- GaSc3O6 in R-3, rhombohedral, neutral vacant gallium site, 40-atom supercell: PBE calculated widest gap near the Fermi level 3.912 eV, calculated gap between filled and empty levels 0.000 eV
- Cu2ZnGeSe4 in I-4, Ag substituting for Cu (site 1 of 2), 1 in 8: PBE0 (remark: doubtful: the step to a band edge, which was taken from another method's bands, may not hold here) calculated widest gap near the Fermi level 1.722 eV, calculated gap between filled and empty levels 1.722 eV; vs experiment: undoped Cu2ZnGeSe4 (I-4): band gap 1.38 eV (powder, diffuse reflectance)
- ZrSn2S4Se2 in P3m1: HSE06@PBE calculated widest gap near the Fermi level 1.342 eV, calculated gap between filled and empty levels 1.342 eV
- tetragonal rutile tin dioxide, neutral oxygen interstitial, 24-atom supercell: HSE06@PBE calculated widest gap near the Fermi level 2.751 eV, calculated gap between filled and empty levels 2.751 eV; vs experiment: undoped SnO2 (P42/mnm): band gap 3.6 eV (bulk)
- MgHgZnTe3 in P3m1, trigonal, neutral magnesium-on-zinc antisite defect, 24-atom supercell: HSE06@PBE calculated widest gap near the Fermi level 1.307 eV, calculated gap between filled and empty levels 1.307 eV
- W2S2SeTe in P3m1, trigonal: revTPSS calculated widest gap near the Fermi level 0.561 eV, calculated gap between filled and empty levels 0.561 eV
- thallium iodide in Fm-3m, cubic, sulfur atom occupying an iodine lattice site, substitution level 1/16: revPBE calculated widest gap near the Fermi level 2.095 eV, calculated gap between filled and empty levels 0.000 eV; vs experiment: undoped TlI (Cmcm): band gap 2.79 eV
- AlBNP in P-6m2, hexagonal, titanium atom occupying an aluminum lattice site, 8.33% Ti-doped, at a (0001) biaxial strain of +1.5% (ordered structure's axes): PBE+D3(BJ) calculated widest gap near the Fermi level 0.624 eV, calculated gap between filled and empty levels 0.000 eV